DFT results

rVV10 gives Cr23C6 (No. 225) a site-resolved spin magnetic moment of Cr of 0.00 μ_B.

r²SCAN, corrected for spin-orbit coupling gives tetragonal zircon VBiO4 a formation energy of -2.02 eV per atom.

r²SCAN+D4 gives CoB (No. 62) a site-resolved spin magnetic moment of Co of 0.00 μ_B.

optB88-vdW predicts that rhombohedral B4C has a shear modulus (isotropic average) of 179 GPa, an orientation-averaged Young's modulus of 425 GPa, a polycrystalline Poisson's ratio ν of 0.186, an elastic modulus C11 of 499 GPa, an elastic modulus C12 of 108 GPa and an elastic modulus C13 of 72.6 GPa. Measurements on it find a shear modulus of 185 GPa (rhombohedral), a Young's modulus of 450 GPa (rhombohedral, 293 K) and a Poisson's ratio of 0.18 (typical polycrystalline ceramic, density 2.52 g/cm3).

DD-r²SCANH with spin-orbit coupling predicts that ferroelectric Sn2P2S6 (r2SCAN-optimized structure) has a theoretical band gap of 3.12 eV.

PBE+U gives 1T-NiTe2 (P-3m1) a site-resolved spin magnetic moment of Ni of 0.95 μ_B.

optB88-vdW predicts that defect stannite In2HgTe4 has a volume per atom of 36.0 A^3/atom. In experiments on In2HgTe4 (I-4), the volume is 33.81 Å³/atom (diffraction).

rVV10 gives Ga2Au (No. 225) a formation energy of -0.21 eV per atom.

optB86b-vdW gives rock salt VO (No. 225) (remark: in its own antiferromagnetic order) a net magnetic moment μ of 0.00 μ_B/atom.

vdW-DF2 gives α-WCl6 a lattice parameter a of 6.251 Å and a cell parameter along the c axis of 17.105 Å. As measured, WCl6 (R-3) has a = 6.1, c = 16.71 Å (α).

DFT (r2SCAN) gives calcite CaCO3 (R-3c) a static dielectric constant ε_0 of 8.4. Experiment gives it a static permittivity of 8.67 (calcite).

revPBE+D3 predicts that RhAs3 (No. 204) has a volume per atom of 18.7 A^3/atom. Experiment gives it a volume of 18.86 Å³/atom (diffraction).

hybrid DFT (HSE06) predicts that ZnSeO3 (No. 61) has a lattice parameter a of 6.253 Å, a b lattice parameter of 11.960 Å and a cell parameter along the c axis of 7.388 Å. As measured, it has a = 6.225, b = 11.976, c = 7.188 Å (diffraction, on the paper's own axes).

HSE06+D3 gives Ca2Mg5Si8O22(OH)2 (C2/m) a volume per atom of 10.8 A^3/atom. In the lab, Ca2Mg5Si8O22(OH)2 (C2/m) shows a volume of 11.03 Å³/atom (diffraction).

PBE0 predicts that fluorite CdF2 (No. 225) (remark: without LO-TO splitting) has an ω_max(Γ) of 302 1/cm. In experiments on it, the highest zone-centre phonon is 315 cm⁻¹ (300 K, Raman scattering).

rev-vdW-DF2 gives wurtz-kesterite SnZnLi2Se4 a volume per atom of 24.9 A^3/atom. Experimentally, it has a volume of 24.45 Å³/atom (296 K, diffraction).

HSEsol predicts that Ba2TbNbO6 (I4/m) has a static dielectric constant ε_0 of 41.2. Measurements on Ba(Tb0.5Nb0.5)O3 (alloy) find a static permittivity of 39 (ceramic, microwave frequency).

G₀W₀@r²SCAN predicts that orthorhombic ZnSiN2 (r2SCAN-optimized structure) has a theoretical min. direct gap of 5.55 eV.

rVV10 gives trirutile-type Ta2NiO6 a volume per atom of 11.7 A^3/atom. In experiments on Ta2NiO6 (P42/mnm), the volume is 11.33 Å³/atom (diffraction).

optB86b-vdW gives Fe2P-type Pt2Ge (P-62m) a formation energy of -0.35 eV per atom.

HSEsol predicts that Cr2O3 (No. 167) has a theoretical min. direct gap of 4.48 eV. As measured, Cr2O3 (corundum, R-3c) has a smallest direct gap of 3.2 eV (film, 300 K, UV-Vis-IR absorption).

r²SCAN0 gives Mn4Nb2O9 (P-3c1) a theoretical band gap of 4.77 eV.

BLYP predicts that IrHo (No. 221) has a formation energy of -1.02 eV per atom. Experiment gives it a formation enthalpy of -161 kJ/mol (298 K, high temperature calorimetry).

DFT-PBE predicts that B20 MnSi has a formation energy of -0.45 eV per atom. When MnSi (P213) is measured, the formation enthalpy is -14.48 kcal/mol, or -0.314 eV/atom (298 K).